Computed values

| crystal | symmetry | case | method | calculated band-gap energy [eV] | measured |
|---|---|---|---|---|---|
| wurtzite GaAs | P6_3mc, #186 | (11-20) surface, 12.0 Å thick film | HSE06@PBE | 1.7 | bulk GaAs (zincblende, F-43m): band gap 1.42 eV (298 K) |
| In2GaAl2As5 | R3m | (11-20) surface, 4.2 Å film | GGA-PBE | 1.7 | - |
| InGaAs2 | P3m1 | - | HSE | 0.4 | Ga0.5In0.5As (alloy, F-43m): band gap 0.72 eV (polycrystal, 300 K, direct, n = 5e16 to 2.5e18 cm-3, photoconductivity) |
| Ga2TeSe | R3m, #160 | sheet, 4-layer stack | HSE06@PBE | 0.9 | GaTe0.5Se0.5 (alloy, monoclinic, C2/m): band gap 1.8 eV (nanostructure, photoluminescence) |
| In2PSb | R3m, #160 | (11-20) surface, 8.8 Å thick film | GGA-PBEsol | 0.9 | - |
| PdAsP | Cc, #9 | - | HSE | 1.2 | PdAsP (phase not stated): band gap 0.45 eV (ceramic, thermal gap, from data above 550 K, resistivity vs temperature) |
| ZrTiP2Cl2 | Pm, #6 | sheet, 2-layer stack | r2SCAN+D3(BJ) | 1.4 | - |
| Ru2PtNi2Al5 | P4/mmm, #123 | (110) surface, 6.4 Å thick film | r²SCAN | 0.0 | - |